Computed values

MACE-MPA-0 (machine-learned potential) run on SrLi4Se2I2 (P4/mmm) finished: lowest zone-centre optic mode frequency (negative when imaginary) = 22.44 cm-1
GGA-PBEsol run on WTi (Pm-3m) finished: average volume per atom = 15.6 Å³/atom
GGA-PBE run on VNbSi2 (Pmmm) finished: compression modulus = 165 GPa
GGA-PBE run on ReO3-type AlF3 finished: static εr = 4.9; vs observed: AlF3 (R-3c): static permittivity 6
GGA-PBE run on Al3Ni3Zr2Y (Imm2) finished: average volume per atom = 16.7 Å³/atom
GGA-PBE run on Nb5TaN6 (P-6m2), -1.2% biaxial strain parallel to (0001) finished: a-axis lattice constant = 2.945 angstrom, c-axis length = 16.83 angstrom, density = 9.585 g/cc, average nearest-neighbor distance = 2.202 angstrom, min. Ta–1NN distance = 2.202 angstrom, distance from Ta to its farthest first-shell neighbor = 2.202 angstrom
GGA-PBEsol run on ZrHf2SiO8 (I-4m2), +0.75% biaxial strain parallel to (001) (remark: doubtful) finished: hole effective mass mh* harmonically averaged over directions = 3.231 m_e
GGA-PBE run on FeSbAs (Pmn2_1), +1% biaxial strain parallel to (001) finished: elastic strain energy = 3.013 meV atom⁻¹, direction-averaged in-plane stress σip (positive for tension) = 2.732 GPa
HSE06@PBE run on GeBi2Te4, nanosheet (remark: doubtful) finished: E_vac − E_CBM = 3.95 eV
GGA-PBE run on Ca2NI (R-3m) finished: average volume per atom = 23.2 Å³/atom
HSE06@PBE run on HfSi2N4 (Cc) finished: calculated Eg (direct) = 3.320 eV
PET-OMat-S (machine-learned potential) run on NbTiO4 (Cmmm), +3% uniaxial strain parallel to [001] finished: elastic strain energy = 8.377 meV atom⁻¹, stress along the uniaxial loading direction (positive for tension) = 7.249 GPa
r2SCAN meta-GGA run on Ru2FeSi (Fm-3m), on the lattice of Ru2GeSi finished: net spin moment = 1.03 μ_B/atom
r2SCAN meta-GGA run on NaSr3VO6 (R-3c) finished: net spin moment = 0.00 μ_B/atom
GGA-PBE run on Ge2PBr, nanosheet, uniaxially strained by -2.4% along a shortest lattice vector (remark: doubtful) finished: hole effective mass mh* harmonically averaged over directions = 0.557 m_e
GGA-PBEsol run on MnNaAs (P4/nmm), -2.4% biaxial strain parallel to (110) finished: a-axis lattice constant = 4.006 angstrom, c-axis length = 6.857 angstrom, density = 4.617 g/cc, average nearest-neighbor distance = 2.628 angstrom, min. Na–1NN distance = 2.955 angstrom, distance from Na to its farthest first-shell neighbor = 3.499 angstrom; vs observed: unstrained MnNaAs (Cu2Sb type, P4/nmm): density 4.09 g/cm³ (measured density); unstrained MnNaAs (P4/nmm): a = 4.213, c = 7.096 Å (high-resolution X-ray diffraction)
r2SCAN meta-GGA run on vacancy-ordered double perovskite PtRb2I6, -1.5% biaxial strain parallel to (001) (remark: without LO-TO splitting) finished: highest Γ-point phonon frequency = 179 cm-1
GGA-PBE run on B2 RuSc (Pm-3m) finished: D(E) averaged from about 0.2 eV below to about 0.2 eV above EF = 0.942 states/eV per atom, ⟨vF⟩ = 5.119 10⁵ m/s
PET-MAD-S 1.6 (machine-learned potential) run on NbTaO5 (Pmn2_1), +3% uniaxial strain parallel to [001] finished: average volume per atom = 14.0 Å³/atom
PET-OMAD-S (machine-learned potential) run on ordered YTa0.5Nb0.5O4 (P2) finished: average volume per atom = 12.1 Å³/atom
DFT-LDA run on alpha-WO3 (P4/nmm), +1.6% biaxial strain parallel to (001) finished: lowest zone-centre optic mode frequency (negative when imaginary) = -239.2 cm-1
DFT-LDA run on GdLuBr6, sheet finished: largest on-site spin moment = 6.901 Bohr magnetons
GGA-PBE run on ordered Sn0.5Ge0.5C4 (R3m) finished: density = 5.384 g/cc, average nearest-neighbor distance = 1.662 angstrom, a-axis lattice constant = 2.767 angstrom, c-axis length = 40.10 angstrom, ⟨d⟩ from the C site to its 4 NNs = 1.776 angstrom
GGA-PBEsol run on Mg5HgTe6 (Cm) finished: CBM effective mass = 0.15 m_e
r2SCAN meta-GGA run on Li3OCl (Pm-3m), +2.25% biaxial strain in the (111) plane finished: elastic strain energy = 4.582 meV atom⁻¹, direction-averaged in-plane stress σip (positive for tension) = 2.817 GPa
GFN1-xTB (tight binding) run on TiO2 (Pnma), +1% biaxial strain parallel to (010) (remark: doubtful: it relaxed to a cell whose proportions differ from the given one's by over 8%) finished: average volume per atom = 15.0 Å³/atom; vs observed: unstrained TiO2 (P42/mnm): volume 10.39 Å³/atom (300 K, diffraction)
r2SCAN meta-GGA run on BiSrO3 (P2_1/c), +3% biaxial strain parallel to (001) finished: calculated Eg (direct) = 1.185 eV
PBEsol+D3 run on Bi2LuO4Cl (P4/mmm), (001)-plane biaxial strain: -1.5%, cell clamped out of plane finished: elastic strain energy = 6.965 meV atom⁻¹, direction-averaged in-plane stress σip (positive for tension) = -4.619 GPa
GGA-PBE run on FeCo2Pt2 (I4/mmm), on the lattice of FeCo2Ni2 finished: D(E) averaged from about 0.2 eV below to about 0.2 eV above EF = 1.425 states/eV per atom, near-EF spin polarization = -7.21 %, largest on-site spin moment = 2.079 Bohr magnetons
SCAN run on ScLaB2O6 (R-3) (remark: doubtful) finished: CBM effective mass = 2.89 m_e
GGA-PBEsol run on SnGe (F-43m) (remark: doubtful) finished: D(E) averaged from about 0.2 eV below to about 0.2 eV above EF = 0.040 states/eV per atom
SevenNet-l3i5 (machine-learned potential) run on WSe3 (P4/nmm) finished: average volume per atom = 37.4 Å³/atom